Calculated properties

Within HSE06+D3(BJ), TeS<sub>2</sub> in C2 (+3.6% biaxial strain parallel to (100), zero out-of-plane strain) is found to have a theoretical lowest direct band-gap energy E<sub>dir</sub> of 1.911 eV.

RbKNaTiOF5 in Imm2 was studied in HSE06, where its theoretical lowest direct band-gap energy E<sub>dir</sub> equals 6.225 eV.

PtTiSi in F-43m (external pressure of 3 GPa) was studied in PBEsol, where its theoretical lowest direct band-gap energy E<sub>dir</sub> equals 1.747 eV.

GaLaSe<sub>2</sub> in P2<sub>1</sub>/m was studied in HSE06, where its theoretical lowest direct band-gap energy E<sub>dir</sub> equals 2.149 eV.

Within HSE06, L21 AlFe<sub>2</sub>Nb (ε<sub>biax</sub> = +1% in the (110) plane) is found to have a theoretical lowest direct band-gap energy E<sub>dir</sub> of 1.023 eV, an energy relative to the unstrained structure of 3.705 meV per atom and a mean in-plane normal stress in the tension-positive convention of 5.002 GPa.

Within HSE06, K2NaLiTe2 in P-4m2 is found to have a theoretical lowest direct band-gap energy E<sub>dir</sub> of 3.143 eV.

ScGa4AlP6 in P3m1 was studied in HSE06, where its theoretical lowest direct band-gap energy E<sub>dir</sub> equals 2.504 eV and its hole eff. mass (directional harmonic avg.) equals 0.357 m_e.

In experiments on Y4Ba3O9 (R3), the band gap is 5.59 eV (powder, diffuse reflectance). Y<sub>4</sub>Ba<sub>3</sub>O<sub>9</sub> in R-3 was studied in HSE06, where its theoretical lowest direct band-gap energy E<sub>dir</sub> equals 5.014 eV.

Within evGW0@r2SCAN, CdCu<sub>2</sub>SiS<sub>2</sub>Te<sub>2</sub> in Fmm2 (external pressure of 2 GPa) is found to have a theoretical lowest direct band-gap energy E<sub>dir</sub> of 1.147 eV.

AsF<sub>3</sub> in Pna2<sub>1</sub> (external pressure of 1.5 GPa) was studied in r2SCAN+rVV10, where its theoretical lowest direct band-gap energy E<sub>dir</sub> equals 5.724 eV.

In experiments on ZnP2 (P43212), the smallest direct gap is 2.46 eV (at an unstated temperature). Within revPBE0, ZnP<sub>2</sub> in I4<sub>1</sub>22 is found to have a theoretical lowest direct band-gap energy E<sub>dir</sub> of 3.486 eV.

As measured, Ga0.75Al0.25As (alloy, F-43m) has a band gap of 1.81 eV (film, 300 K, direct, reflectivity). Ga3AlAs4 in Amm2 was studied in LDA, where its theoretical lowest direct band-gap energy E<sub>dir</sub> equals 0.674 eV.